Volume: calculated and measured

gamagarite (Ba2FeV2O8(OH))
- expt.: 13.64 Å³/atom (293 K, diffraction)
- calculated, r2SCAN+U: 13.72 Å³/atom

Ca5Ag3 (I4/mcm)
- expt.: 30.32 Å³/atom (diffraction)
- calculated, r2SCAN+rVV10: 29.07 Å³/atom
- calculated, r2SCAN meta-GGA: 29.57 Å³/atom
- calculated, DFT (PBE): 29.97 Å³/atom

NaC5H2O5N3·2H2O (P21/m)
- expt.: 10.46 Å³/atom (295 K, diffraction)
- calculated, r2SCAN+rVV10: 9.58 Å³/atom
- calculated, HSE06 hybrid DFT: 11.44 Å³/atom

Hg (R-3m)
- expt.: 23.35 Å³/atom (diffraction)
- calculated, r2SCAN meta-GGA: 26.99 Å³/atom

K3BeZr6Cl15 (C2/c)
- expt.: 26.22 Å³/atom (diffraction)
- calculated, r2SCAN+rVV10: 25.77 Å³/atom

CaPdF6 (R-3)
- expt.: 14.18 Å³/atom (diffraction)
- calculated, optB88-vdW: 13.86 Å³/atom
- calculated, HSE06 hybrid DFT: 15.75 Å³/atom
- calculated, DFT-LDA: 13 Å³/atom
- calculated, PBE0: 15.69 Å³/atom
- calculated, PET-OMAD-S (machine-learned potential): 14.77 Å³/atom
- calculated, DFT (PBEsol): 14.32 Å³/atom
- calculated, r2SCAN meta-GGA: 14.21 Å³/atom
- calculated, r2SCAN+U: 14.22 Å³/atom

K2Re3S6 (C2/c)
- expt.: 21.43 Å³/atom (diffraction)
- calculated, r2SCAN meta-GGA: 21.94 Å³/atom
- calculated, r2SCAN+rVV10: 21.4 Å³/atom

EuCo2Al9 (P6/mmm)
- expt.: 17.40 Å³/atom (293 K, diffraction)
- calculated, DFT (PBE): 17.37 Å³/atom
- calculated, PBE+U: 17.49 Å³/atom
- calculated, r2SCAN meta-GGA: 17.12 Å³/atom
- calculated, MACE-MPA-0 (machine-learned potential): 17.44 Å³/atom
- calculated, PET-OMat-S (machine-learned potential): 17.41 Å³/atom

trigonal Rb2GeF6
- expt.: 15.61 Å³/atom (diffraction)
- calculated, HSE06 hybrid DFT: 16.45 Å³/atom
- calculated, r2SCAN meta-GGA: 15.61 Å³/atom
- calculated, r2SCAN+rVV10: 15.08 Å³/atom
- calculated, DFT (PBEsol): 15.66 Å³/atom
- calculated, r2SCAN+D3(BJ): 15.27 Å³/atom
- calculated, DFT (PBE): 16.95 Å³/atom
- calculated, RPBE: 18.54 Å³/atom
- calculated, PBE0: 16.44 Å³/atom

Ba2YRuO6 (Fm-3m)
- expt.: 14.50 Å³/atom (diffraction)
- calculated, r2SCAN meta-GGA: 14.57 Å³/atom
- calculated, DFT (PBEsol): 14.37 Å³/atom
- calculated, DFT (PBE): 14.81 Å³/atom
- calculated, SevenNet-0 (machine-learned potential): 15.11 Å³/atom
- calculated, r2SCAN+rVV10: 14.43 Å³/atom
- calculated, MACE-MPA-0 (machine-learned potential): 15.08 Å³/atom
- calculated, HSE06 hybrid DFT: 14.4 Å³/atom

K2FeCl5·H2O (Pnma)
- expt.: 20.62 Å³/atom (15 K, diffraction)
- calculated, r2SCAN+U: 21.37 Å³/atom

double perovskite La2ZnTiO6
- expt.: 12.33 Å³/atom (diffraction)
- calculated, r2SCAN meta-GGA: 12.36 Å³/atom
- calculated, HSEsol: 12 Å³/atom
- calculated, r2SCANh: 12.29 Å³/atom
- calculated, DFT (PBE): 12.68 Å³/atom
- calculated, DFT (PBEsol): 12.17 Å³/atom
- calculated, MACE-MPA-0 (machine-learned potential): 12.7 Å³/atom
- calculated, HSE06 hybrid DFT: 12.33 Å³/atom
- calculated, r2SCAN+rVV10: 12.24 Å³/atom